KBaMo6S6 (P-6); HSE06 hybrid DFT; calculated band gap: 0.0 eV
LaPdCuZn (R3m, no. 160), -1.5% biaxial strain in the (0001) plane; r2SCAN meta-GGA; volume: 20 Å³/atom
C₁₀H₉NO₂ (P2₁, no. 4), at 2 GPa; BEEF-vdW; volume: 9 Å³/atom; vs experimental value: C10H9NO2 (P21) at ambient pressure: volume 9.85 Å³/atom (294 K, diffraction)
MgGa2SiN4 (Pmm2); r2SCAN meta-GGA; bulk modulus: 183 GPa
VMn₃Se₆ (R-3, no. 148), +1.6% biaxial strain in the (0001) plane, other dimensions held; PBEsol+DMFT; calculated band gap: 0.0 eV
NbMn₂Ga (Fm-3m, no. 225); AM05; volume: 13 Å³/atom
TaW5Mo (Fmm2), -4.5% biaxial strain in the (001) plane; r2SCAN meta-GGA; volume: 15 Å³/atom
Sr₂PtAuAl₁₂ (I4/mmm, no. 139); vdW-DF-C09; volume: 20 Å³/atom
HfRh4In2Si (P4/mmm); MACE-MPA-0 (machine-learned potential); bulk modulus: 172 GPa
ScAl4N5 (Immm); LAK; mean electron mass: 0.57 m_e
Ti5Fe4Au (P4/mmm); HSE06 hybrid DFT; calculated band gap: 0.0 eV
Ga₂B₂N₃P (R3m, no. 160); r2SCAN+rVV10; density: 4.745 g/cm³; mean distance to the nearest neighbour: 1.738 Å; lattice constant a: 2.741 Å; lattice constant c: 37.78 Å; mean distance from the Ga site to its first shell of neighbours: 1.873 Å
InGa₃Sb₃As (R3m, no. 160); DFT (PBEsol); volume: 29 Å³/atom
Ag3Sn (P63/mmc); MACE-MPA-0 (machine-learned potential); energy of formation: 0.0 eV/atom; vs experimental value: Ag3Sn (Pmmn): formation enthalpy -18.8 kJ/mol, or -0.0486 eV per atom (extrapolated from measurements at 327 to 427 K, at 298 K, by electromotive force measurements)
Nb₃MoRu₂ (P4/mmm, no. 123); revTPSS (remark: doubtful: the k-mesh, or the interpolation on it, may be too coarse); density of states within about 0.2 eV of the Fermi level: 0.757 states/eV per atom
K₂MnGeF₆ (R-3, no. 148), +2% biaxial strain in the (0001) plane; GW (G0W0@HSE06); calculated band gap: 5.8 eV